{"formula": "Al7As2Sb5", "sg": "R3m", "case": "-2% uniaxial strain along [11-20]", "xc": "DFT-LDA", "theoretical smallest direct gap [eV]": 0.275}
{"formula": "Al5P2As2Sb", "sg": "R3m", "xc": "PBE0", "theoretical smallest direct gap [eV]": 2.164}
{"formula": "wurtzite BeO", "sg": "P63mc", "case": "biaxial ε_∥ = -2%, (10-10) plane", "xc": "MN12-SX", "theoretical smallest direct gap [eV]": 9.879, "observed": "unstrained BeO (P63mc): band gap 10.5 eV (300 K, average over anisotropy)"}
{"formula": "Cu2InGaS4", "sg": "I-4", "case": "sheared by +5.4% between the [001] and [110] axes", "xc": "hybrid DFT (HSE06)", "theoretical smallest direct gap [eV]": 1.622, "energy difference ΔE with respect to the unstrained lattice [meV/atom]": 8.171, "shear stress component [GPa]": 2.389}
{"formula": "ReO3-type WO3", "xc": "DD-PBE0", "theoretical smallest direct gap [eV]": 2.591, "observed": "WO3 (P21/c): smallest direct gap 3.5 eV (direct optical gap, photoelectrochemical)"}
{"formula": "Cu2HgSnTe4", "sg": "I-42m", "case": "+0.75% shear strain between [110] and [001]", "xc": "hybrid DFT (HSE06)", "theoretical smallest direct gap [eV]": 0.363}
{"formula": "BaSrO4", "sg": "Cmmm", "case": "biaxial ε_∥ = +0.5%, (100) plane", "xc": "DFT (r2SCAN)", "theoretical smallest direct gap [eV]": 3.078}
{"formula": "Al3B2As5", "sg": "Imm2", "case": "+3% biaxial strain in the (100) plane", "xc": "hybrid DFT (HSE06)", "theoretical smallest direct gap [eV]": 1.398, "energy difference ΔE with respect to the unstrained lattice [meV/atom]": 23.54, "avg. in-plane stress (+ = tension) [GPa]": 6.375}
{"formula": "Be2SnGeP4", "sg": "I-4", "case": "-1.5% biaxial strain in the (001) plane, other dimensions held", "xc": "WC", "theoretical smallest direct gap [eV]": 1.050}
{"formula": "Ta2O5", "sg": "Cmmm", "case": "optimized from a Cmmm geometry", "xc": "hybrid DFT (HSE06)", "theoretical smallest direct gap [eV]": 4.288, "observed": "Ta2O5 (Amm2): band gap 4.0 eV (powder, diffuse reflectance)"}
{"formula": "Pt2Se2ClF3", "sg": "P1", "case": "same cell size and shape as Pt2Te2ClF3", "xc": "rVV10", "theoretical smallest direct gap [eV]": 1.523}
{"formula": "SrAl4O7", "sg": "C2/c", "case": "biaxially strained by +2% in the (001) plane, cell otherwise fixed", "xc": "CAM-B3LYP", "theoretical smallest direct gap [eV]": 8.520, "observed": "SrAl4O7 (C2/c): optical gap 5.11 eV (powder, doped with 15% Dy3+, combustion synthesis, UV absorption)"}
{"formula": "Y2Sc3N5", "sg": "R3m", "xc": "optPBE-vdW", "theoretical smallest direct gap [eV]": 2.300}
{"formula": "Zn4AsPN6", "sg": "Cm", "case": "biaxially strained by +2% in the (010) plane, cell otherwise fixed", "xc": "HSE03", "theoretical smallest direct gap [eV]": 3.384}
{"formula": "Al5P4Sb", "sg": "Cm", "case": "same cell size and shape as Ga5P4Sb", "xc": "TASK", "theoretical smallest direct gap [eV]": 1.504}
{"formula": "delafossite AgInO2", "case": "+2% strain along the [11-20] axis, no transverse cell relaxation", "xc": "hybrid DFT (HSE06)", "theoretical smallest direct gap [eV]": 2.542, "observed": "unstrained AgInO2 (3-layer polytype, R-3m): smallest direct gap 3.0 eV (powder, diffuse reflectance)"}